Calculated properties

brucite-type cadmium hydroxide by r²SCAN -> volume 10 Å³ per atom [expt.: Cd(OH)2 (Cm): volume 9.85 Å³/atom (diffraction)]
intermetallic PrCuGa (Imm2) by r²SCAN -> volume 21 Å³ per atom
cesium magnesium germanide (Cs2MgGe4) (P3m1) by r²SCAN -> volume 41 Å³ per atom
wolframite-type magnesium tungstate, NSP calculation by r²SCAN -> volume 11 Å³ per atom [expt.: MgWO4 (P2/c): volume 10.98 Å³/atom (diffraction)]
manganese aluminum fluoride (MnAlF5) (C2/c) by r²SCAN+U -> volume 12 Å³ per atom [expt.: MnAlF5 (Cmcm): volume 12.03 Å³/atom (diffraction)]
tetragonal lanthanum oxyfluoride by r²SCAN -> volume 16 Å³ per atom [expt.: volume 16.32 Å³/atom (diffraction)]
holmium osmium bromide (Ho4OsBr4) (C2/c) by GGA-PBE -> volume 29 Å³ per atom
Pd4Na2As2Cl (R-3m) by r²SCAN -> volume 20 Å³ per atom